Calculated properties

LDA predicts that Be2Si2As3P in C2 has a calculated band gap of 0.77 eV.

PET-OMat-S+D3(BJ) (machine-learned potential) gives ordered Mg0.4Cd0.6Te in No. 160 a volume of 34.0 Å³/atom.

r²SCAN gives CsCa2TaO5 in No. 71 (on the lattice of RbCa2TaO5) (remark: without LO-TO splitting) a highest zone-center phonon frequency of 737 cm-1.

SOGGA gives BaSnN2 in No. 122 an elastic constant C13 of 64.67 GPa, an elastic constant C33 of 81.59 GPa, an elastic constant C44 of 41.42 GPa, a Poisson's ratio (Hill average) of 0.333, a longitudinal speed of sound in a polycrystal of 4.481 km/s and a transverse speed of sound in a polycrystal of 2.241 km/s.

PET-OMat-S (machine-learned potential) gives In3P2N in No. 119 a volume of 22.5 Å³/atom.

rVV10 gives TiSn2S5Se in No. 156 a lowest optical phonon at the zone centre (negative if imaginary) of 23.54 cm⁻¹.

HSE06 gives strontium aluminate in No. 227 a calculated smallest direct gap of 5.439 eV. Experimentally, SrAl2O4 (P21) has an optical gap of 6.5 eV (onset of fundamental absorption in VUV spectra).

PET-MAD-S 1.6 (machine-learned potential) predicts that NiSn in No. 194 (-1.5% uniaxial strain along [0001]) has a lowest optical phonon at the zone centre (negative if imaginary) of 136.2 cm⁻¹.

HISS predicts that SnSi5C6 in No. 25 has a longitudinal speed of sound in a polycrystal of 10.68 km/s, a transverse speed of sound in a polycrystal of 6.702 km/s and an elastic Debye temperature of 990.5 K.

GGA-PBEsol predicts that Mg5GaSn in No. 123 has a volume of 21.9 Å³/atom.

HSE06 predicts that Sc5AlSb6 in No. 146 has a calculated band gap of 0.00 eV.

LDA predicts that NbIr7 in No. 225 has a density of states within about 0.2 eV of the Fermi level of 0.810 states/eV per atom.